Simulation summary

HfO(C2O4) in Pnma
functional: r2SCAN+rVV10
formation energy per atom: -2.14 eV per atom

MgB50C2 in P-4
functional: r²SCAN
formation energy per atom: -0.05 eV per atom

MoSi2O7 in P21
functional: r2SCAN+rVV10
formation energy per atom: -2.65 eV per atom

LaRuSiO5 in P-1
functional: HSE06
formation energy per atom: -2.54 eV per atom

RuTaO5 in P2/m
functional: r2SCAN+rVV10
formation energy per atom: -1.99 eV per atom

CuMgCoO3 in P21/m
functional: r2SCAN+U
formation energy per atom: -1.64 eV per atom

CaAl2HfO6 in Pnnm
functional: r²SCAN
formation energy per atom: -3.40 eV per atom

Zn4SnO5 in Pca21
functional: r2SCAN+rVV10
formation energy per atom: -1.56 eV per atom

RuSiO5 in P2
functional: r2SCAN+U
formation energy per atom: -1.72 eV per atom

BiSbS3 in Pnma, nonmagnetic calculation
functional: r2SCAN+rVV10
formation energy per atom: -0.38 eV per atom

SrSc2O2 in Cmmm
functional: r²SCAN
formation energy per atom: -2.51 eV per atom

In2S3 in Fddd
functional: r2SCAN+rVV10
formation energy per atom: -0.75 eV per atom
measured: In2S3 (I41/amd): formation enthalpy -360 kJ/mol (298 K, thermochemical tables)

Na2Ga2Te3 in C2/m
functional: r²SCAN
formation energy per atom: -0.77 eV per atom

CrSi3 in P-1
functional: r²SCAN
formation energy per atom: -0.10 eV per atom

SiO2 in Ia-3d
functional: r2SCAN0
formation energy per atom: -3.09 eV per atom
measured: SiO2 (phase not stated): formation enthalpy -908.3 kJ/mol (298 K)

Li3NbO4 in P-1
functional: r²SCAN
formation energy per atom: -2.56 eV per atom

VN2O7 in P21/c
functional: r2SCAN+U+rVV10
formation energy per atom: -0.96 eV per atom

Zr2GeN4 in Pnma
functional: r²SCAN
formation energy per atom: -1.22 eV per atom

AlWO5 in P-3
functional: r2SCAN+rVV10
formation energy per atom: -2.46 eV per atom

CoMnSe3 in Pmn21
functional: r2SCAN+rVV10
formation energy per atom: -0.54 eV per atom

Fe2HfSe4 in C2/m
functional: r2SCAN+rVV10
formation energy per atom: -0.61 eV per atom

LaTiAg6 in Pmm2
functional: r²SCAN
formation energy per atom: -0.12 eV per atom

IrSb3O6 in C2/c, no spin
functional: r2SCAN+rVV10
formation energy per atom: -1.19 eV per atom

ScIn2N3 in Pnma
functional: r²SCAN
formation energy per atom: -0.53 eV per atom